Simulation summary

Li2VGeO5 (space group P4/nmm); HSEsol (remark: doubtful); calculated widest band gap in the vicinity of the Fermi level 3.337 eV
SnPdSe4 (space group C2/m, No. 12), substitutional N impurity at the Se site (next to 2 Pd and 1 Sn), 1 in 24; HSE06+D3(BJ); calculated widest band gap in the vicinity of the Fermi level 0.215 eV; calculated highest occupied to lowest unoccupied eigenvalue gap 0.215 eV; total spin moment per cell 1 Bohr magnetons; maximum local spin moment 0.752 Bohr magnetons
GaIn2Sc2N5 (space group R-3m, No. 166), neutral In on the Sc site, 30-atom cell; PBEsol; calculated widest band gap in the vicinity of the Fermi level 1.639 eV; calculated highest occupied to lowest unoccupied eigenvalue gap 1.639 eV
beta-MoMgO4 (space group C2/m, No. 12), substitutional Sn impurity at the Mg site (site 2 of 2), 1 in 8; HISS; calculated widest band gap in the vicinity of the Fermi level 3.769 eV; calculated highest occupied to lowest unoccupied eigenvalue gap 3.769 eV; vs expt.: MoMgO4 (C2/m): optical gap 4.97 eV (the energy at which the edge's Urbach tails converge, from 100 to 500 K, by optical absorption, on a single crystal)
CdPbSeTe (space group P1, No. 1); HSE06; calculated widest band gap in the vicinity of the Fermi level 0.839 eV; calculated highest occupied to lowest unoccupied eigenvalue gap 0.839 eV
Ti2SnPtS8 (space group P3m1), neutral Pt-on-Ti antisite (site 1 of 2), 36-atom cell; LDA; calculated widest band gap in the vicinity of the Fermi level 0.220 eV; calculated highest occupied to lowest unoccupied eigenvalue gap 0.220 eV
AlGa5P2Sb4 (space group P1, No. 1); r2SCAN; calculated widest band gap in the vicinity of the Fermi level 0.931 eV; calculated highest occupied to lowest unoccupied eigenvalue gap 0.931 eV
Ba2RuInO6 (space group Fm-3m), Hg substituting for In, 1 in 4; HSE06 (remark: not the ground state; doubtful: the moment doesn't fit the electron count, so bands are partly filled on this k-mesh); calculated widest band gap in the vicinity of the Fermi level 1.793 eV; calculated highest occupied to lowest unoccupied eigenvalue gap 0.000 eV; total spin moment per cell 12.25 Bohr magnetons; maximum local spin moment 2.131 Bohr magnetons
Cd2HgZnTe4 (space group P-42m), In substituting for Hg, 1 in 4; r2SCAN; calculated widest band gap in the vicinity of the Fermi level 0.674 eV; calculated highest occupied to lowest unoccupied eigenvalue gap 0.000 eV
InNa5S4 (space group P21/m, No. 11), substitutional Sn impurity at the In site, 1 in 4; DD-r²SCANH; calculated widest band gap in the vicinity of the Fermi level 2.003 eV; calculated highest occupied to lowest unoccupied eigenvalue gap 1.596 eV; total spin moment per cell 1 Bohr magnetons; maximum local spin moment 0.173 Bohr magnetons
SnGeSSe (space group Pm, No. 6); TASK; calculated widest band gap in the vicinity of the Fermi level 0.874 eV; calculated highest occupied to lowest unoccupied eigenvalue gap 0.874 eV
Ba2H3I (space group P-3m1, No. 164), substitutional Sr impurity at the Ba site, 12.5% Sr; HSE06; calculated widest band gap in the vicinity of the Fermi level 3.115 eV; calculated highest occupied to lowest unoccupied eigenvalue gap 3.115 eV